DFT results

Task: estimate the HSE03 result for a neutral O vacancy (next to 3 Mg and 3 Zn) in Mg2ZnO3 (P21/m) (24-atom cell).
Answer: calculated largest gap near EF 3.116 eV and calculated HOMO-LUMO gap 3.116 eV

Task: estimate the WC result for a neutral potassium monovacancy (V_K) (site 1 of 3) in K6Si2O7 (P2_1/c) (30-atom supercell, referenced to the pure elements) (remark: doubtful: it includes the strain energy of another functional's geometry).
Answer: formation energy 3.78 eV

Q: What does GGA-PBE give for GaTlSeTe(100) surface (P4/mbm) (t_film = 8.5 Å)?
A: The γ_surf is 0.11 J/m2.

Q: What does GGA-PBE give for a nitrogen-for-sulfur substitution (N_S) (next to 2 Zn) in ZnCd2MgS2O2 (Amm2) (1-in-8 replacement)?
A: The substitutional energy is 4.05 eV.

Q: What does r²SCAN give for the (11-20) surface of wurtzite InN (P63mc) (7.2 Å film) (remark: doubtful: it includes the strain energy of another functional's geometry)?
A: The γ_surf is 1.48 J/m2.

Q: What does r²SCAN give for a neutral B vacancy (next to 2 B, 4 Co and 3 Ni) in FeCo2NiB4 (Amm2) (24-atom cell, from the pure elements) (remark: doubtful)?
A: The formation energy is 0.92 eV.

Task: estimate the PET-OMAD-S (machine-learned potential) result for a gallium-for-tin substitution (Ga_Sn) (next to 2 C and 2 Ge) in SnSi2CGe2 (P1) (1-in-6 replacement).
Answer: substitutional energy -0.42 eV

Q: What does WC give for a film, in (100) orientation, of ZnMg5O6 (thickness ~13 Å, Cu replacing the outermost Mg atoms)?
A: The electronic density of states near the Fermi level (within about 0.2 eV) is 0.395 states/eV per atom.

Q: What does GGA-PBEsol give for a sulfur-for-nitrogen substitution (S_N) (4-fold site) in AlBN2 (Pm) (1-in-16 replacement) (remark: doubtful)?
A: The total magnetization of the cell is 0.347 μ_B and the maximum local spin moment is 0.010 μ_B.

Task: estimate the GGA-PBE result for ordered SnTe0.75S0.25 (Pm-3m) (remark: doubtful: it includes the strain energy of another functional's geometry).
Answer: heat of formation -0.25 eV per atom

Task: estimate the GGA-PBEsol result for the (010) surface of Ta2AsP (Imm2) (6.8 Å film).
Answer: calculated VBM–CBM gap 0.00 eV

Q: What does LDA+SOC give for BiSbSTe2 (R3m) (remark: doubtful: the gap is so narrow that the bands may be inverted)?
A: The direction-averaged hole mass mh (harmonic mean) is 0.121 m_0.

Q: What does GGA-PBEsol give for Ni2La2I(11-20) surface (P-6m2) (t_film = 4.1 Å) (remark: doubtful)?
A: The electronic density of states near the Fermi level (within about 0.2 eV) is 0.529 states/eV per atom.

Q: What does LDA give for GaTlSe2 (I4/mcm)?
A: The volume is 24.3 Å³/atom.
When GaTlSe2 (I4/mcm) is measured, the volume is 26.01 Å³/atom (diffraction).

Task: estimate the GGA-PBE result for Bi2CuLiO6 (R32).
Answer: crystal density 7.424 g/cc, average nearest-neighbor distance 1.956 Å, cell parameter a 5.508 Å, length of lattice vector c 14.93 Å, average bond length from Li to its 3 closest atoms 1.919 Å and average bond length from Cu to its 3 closest atoms 1.896 Å

Q: What does r2SCAN+rVV10 give for AlKF4(100) surface (I-4m2) (t_film = 18.3 Å)?
A: The γ_surf is 0.30 J/m2.

Q: What does LDA give for VMoS4 (P-6m2)?
A: The electronic density of states near the Fermi level (within about 0.4 eV) is 0.382 states/eV per atom, the electron spin polarization in an energy window around EF is -4.60 % and the maximum local spin moment is 0.465 μ_B.

Q: What does HSE give for ilmenite BiNaO3(11-20) surface (R-3) (t_film = 5.6 Å)?
A: The calculated minimum direct band gap is 2.532 eV.

Task: estimate the r²SCAN result for WC-type TaN(11-20) surface (t_film = 10.2 Å).
Answer: electronic density of states near the Fermi level (within about 0.2 eV) 0.401 states/eV per atom

Q: What does SevenNet-0+D3(BJ) (machine-learned potential) give for a free-standing 2D crystal of ordered GaSe0.5S0.5 (P6_3mc) (1-layer)?
A: The heat of formation is -0.59 eV per atom.

Task: estimate the PET-OMat-S (machine-learned potential) result for a platinum-for-silver substitution (Pt_Ag) in AgMg (P4/mmm) (+1.5% biaxial strain in the (001) plane, 1/16 doping).
Answer: substitutional energy -1.22 eV

Task: estimate the WC result for Pd6Rb3KTe8 (C2).
Answer: electron effective mass m* 0.57 m_0

Q: What does MACE-MPA-0 (machine-learned potential) give for ScNbAlGaSb2 (Cm)?
A: The volume is 20.0 Å³/atom.

Task: estimate the LDA result for a sheet of TiSnS2Se2 (C2/m) (2 layers).
Answer: cleavage energy 0.21 J/m2